Simulation summary

[MACE-MPA-0+D3(BJ) (machine-learned potential)] lithium formate monohydrate (LiCH3O3), -1.5% isotropic strain within the (001) plane (remark: without LO-TO splitting): ω_max(Γ) = 3428 cm⁻¹
[GFN1-xTB (tight binding)] alpha-Ga2O3 (R-3c), -2.4% uniaxial strain along [11-20]: volume per atom = 10.4 Å³ per atom; vs measured: unstrained Ga2O3 (C2/m): volume 10.44 Å³/atom (273 K, diffraction)